{"compound": "Al6CuPt3(11-20)", "space_group": "P3m1", "system": "6.3 Å thick film", "method": "DFT-r2SCAN", "remark": "doubtful", "N(E) within ~0.2 eV of E_F [states/eV per atom]": 0.380}
{"compound": "GaIn2PSb2(11-20)", "space_group": "P3m1", "system": "8.7 Å thick film", "method": "TASK", "electron affinity [eV]": 3.41}
{"compound": "CuNi3Pt2", "space_group": "P4/mmm", "method": "EAM (force field)", "bulk modulus B [GPa]": 177}
{"compound": "Sn3Ge5", "space_group": "P-4m2", "system": "neutral interstitial hydrogen (H_i), cell size N_atoms = 32", "method": "DFT-PBEsol", "N(E) within ~0.4 eV of E_F [states/eV per atom]": 0.134}
{"compound": "PtIrYSi2(100)", "space_group": "P4/nmm", "system": "10.2 Å thick film", "method": "DFT-HSE06", "N(E) within ~0.2 eV of E_F [states/eV per atom]": 0.304}
{"compound": "TaVC2", "space_group": "P3", "system": "neutral tantalum monovacancy (v_Ta) (site 1 of 3), cell size N_atoms = 36", "method": "DFT-HSE06", "N(E) within ~0.4 eV of E_F [states/eV per atom]": 0.326}
{"compound": "K3OBr", "space_group": "P4/mbm", "system": "(100) surface, 10.9 Å film", "method": "DFT-r2SCAN", "specific surface energy [J/m2]": 0.30}
{"compound": "Sn6PdPt2(10-10)", "space_group": "P-3m1", "system": "11.8 Å thick film", "method": "DFT-PBEsol", "N(E) within ~0.2 eV of E_F [states/eV per atom]": 0.479}
{"compound": "PdAl5", "space_group": "I4/mcm", "system": "Ga substituting for Al (9-fold site), 1 in 40", "method": "DFT-PBEsol", "substitution energy E_sub [eV]": -0.01}
{"compound": "Sr2SnO4 (strontium orthostannate)", "space_group": "Cmce", "system": "(110) surface, 13.0 Å thick film", "method": "r2SCAN+D3(BJ)", "calculated band gap [eV]": 2.93, "experiment": "bulk Sr2SnO4 (Cmce): optical gap = 4.6 eV (roughly, at an unstated temperature, by optical absorption)"}
{"compound": "W4NbS8Se2", "space_group": "Cm", "system": "neutral sulfur monovacancy (V_S) (site 1 of 8), cell size N_atoms = 30", "method": "r2SCAN+rVV10", "N(E) within ~0.4 eV of E_F [states/eV per atom]": 0.280}
{"compound": "Ag4Pt5", "space_group": "I4/mmm", "method": "PET-OMAD-S (machine-learned potential)", "average volume per atom [Å³ per atom]": 15.6}
{"compound": "Rh5Ge3(100)", "space_group": "Pbam", "system": "8.1 Å thick film", "method": "DFT-HSE06", "calculated band gap [eV]": 0.00, "experiment": "bulk Rh5Ge3 (Pbam): band gap = 0 eV (a metal, no gap)"}
{"compound": "InAl4As3Sb2", "space_group": "Imm2", "system": "(100) surface, 8.4 Å film", "method": "DFT-r2SCAN", "specific surface energy [J/m2]": 0.68}
{"compound": "Mo3Ta3Hf2C8", "space_group": "P1", "system": "neutral molybdenum-on-tantalum antisite (Mo_Ta) (site 2 of 3), cell size N_atoms = 32", "method": "DFT-HSE06", "remark": "doubtful: the cells may differ in a second way, such as a distortion that only some of them made, so their differences needn't come from the stated change", "N(E) within ~0.4 eV of E_F [states/eV per atom]": 0.213}
{"compound": "W2B (ditungsten boride)", "space_group": "I4/mcm", "system": "zinc substitutional on tungsten (Zn_W), 1 of 16 replaced", "method": "DFT (LDA)", "remark": "doubtful: it includes the strain energy of another functional's geometry", "substitution energy E_sub [eV]": 1.39}
{"compound": "TlF3", "space_group": "Pnma", "system": "(100) surface, 8.8 Å film", "method": "DFT-r2SCAN", "ionization potential [eV]": 8.57}
{"compound": "Hf2Zr4Pt3AuNi2Al6", "space_group": "Cm", "method": "SevenNet-l3i5 (machine-learned potential)", "Debye temperature derived from elastic moduli [K]": 193.8}
{"compound": "Ga5P4Sb", "space_group": "Cm", "system": "neutral Sb-on-Ga antisite (site 4 of 5), 30-atom cell", "method": "B1WC", "calculated width of the largest electronic gap close to E_F [eV]": 1.020, "calculated E_gap (HOMO-LUMO) [eV]": 1.020}
{"compound": "monoclinic wolframite scandium niobate", "system": "tantalum substitutional on scandium (Ta_Sc), 1 of 4 replaced", "method": "DFT-r2SCAN", "net spin magnetic moment per cell [μ_B]": 2, "highest spin moment of any atom [μ_B]": 0.466}
{"compound": "MgBaPH", "space_group": "P4/nmm", "method": "DFT-HSE06", "unit-cell edge length a [Å]": 4.311, "lattice parameter c [Å]": 9.467, "mass density [g/cm^3]": 3.655, "mean nearest-neighbour distance [Å]": 2.624, "average distance from Ba to its 4 nearest neighbors [Å]": 2.648}
{"compound": "GaAlAu2Zr2", "space_group": "P-4m2", "method": "MACE-MPA-0 (machine-learned potential)", "bulk modulus B [GPa]": 107}
{"compound": "Ga2In3Sc3N8", "space_group": "P2/m", "system": "neutral indium monovacancy (V_In) (site 2 of 2), cell size N_atoms = 32", "method": "N12-SX", "remark": "doubtful", "net spin magnetic moment per cell [μ_B]": 1}
{"compound": "SnSi5", "space_group": "P1", "system": "As substituting for Si (site 8 of 10), 1 in 30", "method": "TPSS", "remark": "doubtful: it includes the strain energy of another functional's geometry", "substitution energy E_sub [eV]": 0.55}
{"compound": "Sn3GeO8", "space_group": "Cm", "system": "neutral Ge-on-Sn antisite (site 3 of 3), 36-atom cell", "method": "DFT-HSE06", "calculated width of the largest electronic gap close to E_F [eV]": 3.644, "calculated E_gap (HOMO-LUMO) [eV]": 3.644}
{"compound": "IrO2", "space_group": "Pa-3", "system": "Ti substituting for Ir, 1 in 16", "method": "BEEF-vdW", "N(E) within ~0.4 eV of E_F [states/eV per atom]": 0.581}
{"compound": "GaInAs2", "space_group": "I-42m", "system": "neutral gallium monovacancy (V_Ga) (site 2 of 2), 32-atom supercell, referenced to the pure elements", "method": "DFT-HSE06", "remark": "doubtful: it includes the strain energy of another functional's geometry", "E_f [eV]": 4.21}
{"compound": "PdTa5(110)", "space_group": "P4/mmm", "system": "9.3 Å thick film", "method": "DFT (LDA)", "work function Φ [eV]": 4.43}
{"compound": "Zn7AlCd4S12", "space_group": "P3m1", "system": "middle one of the dopant pairs", "method": "DFT-PBEsol", "remark": "doubtful: the reference from which the result counts may be unsound", "pair binding energy (negative = bound) [eV]": 0.138}
{"compound": "FeCrSr4O6", "space_group": "C2/m", "method": "DFT-r2SCAN", "remark": "not the ground state; doubtful: the cell and its end members may not have kept one structure", "mixing enthalpy with respect to Immm Sr2FeO3 and Immm Sr2CrO3 [meV per atom]": 17.55}
{"compound": "ZnB2CrO6", "space_group": "R-3", "system": "neutral zinc monovacancy (V_Zn), cell size N_atoms = 40", "method": "DFT-r2SCAN", "average outward displacement of the defect's nearest neighbors [Å]": 0.164, "maximum displacement of a host atom from its unrelaxed position [Å]": 0.179}
{"compound": "Ag2In", "space_group": "Pnma", "method": "r2SCAN+SOC", "remark": "doubtful: it includes the strain energy of another functional's geometry", "formation energy per atom [eV atom⁻¹]": -0.04}